Ti2PdPtZn2In2 (space group P-4m2, tetragonal)
functional: DFT (PBEsol)
ΔHf: -0.40 eV atom⁻¹

Be4S3O (space group Cm, monoclinic)
functional: DFT (LDA)
remark: doubtful: it includes the strain energy of another functional's geometry
ΔH_mix relative to BeO (P63mc) and BeS (P63mc): 199.9 meV atom⁻¹

SmGaSe2 (space group Pm, monoclinic)
functional: DFT (PBEsol)
atomic volume: 22.5 Å3/atom

CsAuF6 (space group R-3, rhombohedral), (10-10)-plane biaxial strain: -3%, cell clamped out of plane
functional: DFT (r2SCAN)
remark: without LO-TO splitting
highest Γ-point phonon frequency: 628 1/cm
experimental value: unstrained CsAuF6 (R-3): highest zone-centre phonon = 640 cm⁻¹ (powder, infrared absorption)

NbRuMo4 (space group Cmmm)
functional: DFT (PBEsol)
density of states within about 0.2 eV of the Fermi energy: 0.868 states/eV per atom
shear modulus (VRH average): 109.7 GPa
VRH-averaged elastic modulus E: 289.5 GPa
direction-averaged Drude plasma frequency: 6.305 eV
ρ0λ averaged over transport directions: 7.110 10⁻¹⁶ Ω m²
Poisson's ratio (Voigt–Reuss–Hill average): 0.320

Ba2Sr2In3GaAl4 (space group I4mm, tetragonal)
functional: DFT (PBEsol)
longitudinal sound velocity vl (polycrystalline): 3.524 km s⁻¹
isotropic aggregate VS: 2.018 km s⁻¹
θD from elastic constants: 219.2 K

NiAs-type TiAs (space group P63/mmc), +3% shear strain between [11-20] and [1-100]
functional: rev-vdW-DF2
density of states within about 0.2 eV of the Fermi energy: 0.825 states/eV per atom
⟨vF⟩: 2.893 10⁵ m/s
energy relative to the unstrained structure: 2.585 meV atom⁻¹
shear stress: 1.548 GPa

CdHg5Te6 (space group P3m1), -0.8% uniaxial strain along [0001]
functional: Stillinger-Weber (force field)
minimum optical phonon frequency ω_min at the Γ point (imaginary modes negative): 19.01 1/cm

Cs2PtCl2Br2 (space group Pmm2), -3% biaxial strain in the (001) plane, other dimensions held
functional: DFT (PBEsol)
energy relative to the unstrained structure: 6.464 meV atom⁻¹
mean in-plane normal stress in the tension-positive convention: -0.985 GPa

HfMo2N2 (space group Immm, orthorhombic), lattice fixed to that of HfTi2N2
functional: MS-B86bl
density of states within about 0.2 eV of the Fermi energy: 0.413 states/eV per atom

CuHg2GaTe4 (space group Cm, monoclinic), lattice fixed to that of CuHg2InTe4
functional: hybrid DFT (HSE06)
computed smallest valence-to-conduction band gap at the same k-point: 0.177 eV

fluorite-type AuIn2, +1% biaxial strain parallel to (110)
functional: DFT (r2SCAN)
remark: without LO-TO splitting
highest Γ-point phonon frequency: 117 1/cm